r2SCAN meta-GGA predicts that a neutral missing P atom (v_P) (site 2 of 3) in ordered In0.4Ga0.6P (#5) (calculated in a cell of 30 atoms) has an avg. 1NN radial relaxation around the defect (+ outward, − inward) of -0.147 Å and a maximum host-atom displacement of 0.826 Å.
SOGGA predicts that V substituting for Co in B2 CoAl (Pm-3m) (1 in 16) (remark: doubtful: it includes the strain energy of another functional's geometry) has a substitution energy E_sub of 1.76 eV.
r2SCAN meta-GGA gives a neutral Co vacancy (8-fold site) in TiIr2Co3Al2 (P-4m2) (32-atom cell, from the pure elements) a formation enthalpy of 1.67 eV.
DFT (PBEsol) gives a (001)-oriented film of Cr2ZrS4 (~11 Å thick, indexed on the ordered crystal's axes, outermost S replaced by Se) a mean nearest-neighbour distance of 2.354 Å, a thickness between the outermost atoms of 8.643 Å and a nearest-neighbour separation between a substitutional atom and the host film of 2.545 Å.
HSE06 hybrid DFT gives Rb6Na2Au4BiSb3 (#8) a formation energy referenced to the Pm phases of Rb3NaAu2Sb2 and Rb3NaAu2Bi2 of 1.622 meV atom⁻¹.
r2SCAN meta-GGA predicts that the (11-20) surface of Mn4AuC2As (#187) (slab thickness = 7.4 Å) has a mean nearest-neighbour distance of 2.111 Å, a height difference between the highest and lowest nuclei in the film of 7.000 Å and a minimum interatomic distance of 1.911 Å.
r2SCAN meta-GGA gives the (010) surface of Y2IrSi2 (#12) (slab thickness = 4.2 Å) a surface energy per unit area of 1.72 J/m2.
r2SCAN meta-GGA predicts that a neutral missing Te atom (v_Te) (next to 1 Cd and 3 Hg) in Cd2Hg4Se3Te3 (#8) (calculated in a cell of 36 atoms) has a computed largest E_g near the Fermi energy of 0.663 eV and a computed energy separation between the highest filled and lowest empty states of 0.663 eV.
r2SCAN meta-GGA gives Pb substituting for Nb (site 2 of 2) in monoclinic Nb6C5 (C2/m) (1 in 18) a substitution energy E_sub of 6.87 eV.
DFT (PBEsol) predicts that neutral antisite Ag on the S sublattice (Ag_S) (next to 1 Ag and 3 Cr) in Ag2Cr3TaS8 (#166) (calculated in a cell of 28 atoms) has an avg. 1NN radial relaxation around the defect (+ outward, − inward) of 0.257 Å and a maximum host-atom displacement of 0.722 Å.
HISS gives a (001)-oriented film of germanium(IV) oxide (roughly 10 angstroms thick) a computed band gap E_g of 5.40 eV.
r2SCAN meta-GGA gives the (110) surface of TiIrPdCu (F-43m) (6.4 Å film) a work function φ of 4.62 eV.
SevenNet-l3i5+D3(BJ) (machine-learned potential) gives ordered Rb0.75K0.25GaH (#6) a v_t (polycrystal) of 1.795 km s⁻¹ and a Debye temperature derived from elastic moduli of 212.2 K.
r²SCAN+D3(BJ) gives a neutral missing Cu atom (v_Cu) in LaCu2Sb2S2O4 (#139) (calculated in a cell of 44 atoms) a density of states N(E) averaged over approximately E_F ± 0.4 eV of 0.363 states/eV per atom.
HSE06 hybrid DFT predicts that Zr substituting for Sc in ScPdIn5 (P4/mmm) (1 in 4) has a density of states N(E) averaged over approximately E_F ± 0.4 eV of 0.337 states/eV per atom.
HSE06 hybrid DFT gives Ga replacing Ge (Ga_Ge) (next to 6 Co and 3 Ti) in TiCoGe (#157) (on 1 of 9 sublattice sites) a density of states N(E) averaged over approximately E_F ± 0.4 eV of 0.286 states/eV per atom, a spin polarisation of the electronic states near the Fermi level of -18.05 %, a net μ_spin per cell of 10.78 μB and a maximum spin magnetic moment on a single atom of 1.770 μB.
AM05 gives the (001) surface of TiVO4 (#12) (slab thickness = 6.2 Å) (remark: doubtful: it includes the strain energy of another functional's geometry) a surface energy per unit area of 0.67 J/m2.
HSE06 hybrid DFT gives V3Al2C (#213) (remark: doubtful: it includes the strain energy of another functional's geometry) a formation enthalpy of -0.52 eV per atom.
rSCAN predicts that BaPtAuAsSb (#129) has a density of states N(E) averaged over approximately E_F ± 0.4 eV of 0.323 states/eV per atom.
rev-vdW-DF2 predicts that Hf2ZrTaS8 (#12) has a density of states N(E) averaged over approximately E_F ± 0.4 eV of 0.309 states/eV per atom.
HSE06 hybrid DFT gives a neutral Hf vacancy in Y2HfO5 (C2/c) (32-atom cell) (remark: doubtful: the cell, or its vacuum, may be too small for this result) a computed largest E_g near the Fermi energy of 3.147 eV, a computed energy separation between the highest filled and lowest empty states of 2.032 eV, a net μ_spin per cell of 2 μB and a maximum spin magnetic moment on a single atom of 0.804 μB.
DFT (PBEsol) gives the (11-20) surface of CsEuS2 (#166) (slab thickness = 8.3 Å) an ionization energy of 3.98 eV.
DFT (PBEsol) gives the (100) surface of Al2PAs (Pmn21) (9.8 Å film) a computed band gap E_g of 1.63 eV.
r2SCAN meta-GGA gives the (110) surface of ordered Hg0.5Zn0.5Te (#122) (slab thickness = 11.1 Å) a surface energy per unit area of 0.23 J/m2.
mBEEF gives the (100) surface of ordered Ga0.4Al0.6P0.2As0.8 (#44) (slab thickness = 8.0 Å) an ionization energy of 5.71 eV.
SevenNet-0 (machine-learned potential) gives a neutral S vacancy (site 1 of 3) in a sheet of FeNb2S6 (27-atom cell, from the pure elements) (remark: doubtful: it relaxed to a cell whose proportions differ from the given one's by over 8%) a formation enthalpy of 1.60 eV.
DFT (PBEsol) gives the (101) surface of Zr5Mo (#123) (slab thickness = 9.5 Å) a surface energy per unit area of 1.97 J/m2.
DFT (PBEsol) predicts that a neutral native Se interstitial (Se_i) in SnSSe (#160) (24-atom cell, chemical potentials of the pure elements) has a formation enthalpy of 0.94 eV.
r2SCAN meta-GGA predicts that Ba replacing La (Ba_La) in lanthanum orthotantalate (#36) (on 1 of 4 sublattice sites) has a unit-cell parameter a of 3.964 Å, a b lattice parameter of 14.68 Å, a c-axis length of 5.754 Å, an average bond length at the dopant site (9 nearest neighbors) of 2.810 Å and a relative change in volume per atom of 1.935 %.
r2SCAN meta-GGA gives a neutral native Mo interstitial (Mo_i) in dichlorodioxomolybdenum(VI) (#9) (calculated in a cell of 30 atoms) (remark: doubtful: the result may have an error that comes from the set-up or the analysis) a maximum spin magnetic moment on a single atom of 1.918 μB.
revPBE0 gives a neutral missing Si atom (v_Si) in cubic inverse perovskite Ca3SiO (calculated in a cell of 40 atoms) (remark: doubtful: the moment doesn't fit the electron count, so bands are partly filled on this k-mesh) a computed largest E_g near the Fermi energy of 0.507 eV, a computed energy separation between the highest filled and lowest empty states of 0.000 eV, a net μ_spin per cell of 1.5 μB and a maximum spin magnetic moment on a single atom of 0.024 μB. As measured, undoped Ca3SiO (Pnma) has a band gap of 0.87 eV (powder, diffuse reflectance).
PET-MAD-S 1.6 (machine-learned potential) predicts that BaInP (#129) has a stiffness matrix element C11 of 51.86 GPa, a stiffness matrix element C12 of 34.40 GPa, a stiffness matrix element C13 of 9.86 GPa, a stiffness matrix element C33 of 83.77 GPa and a stiffness matrix element C44 of -18.85 GPa.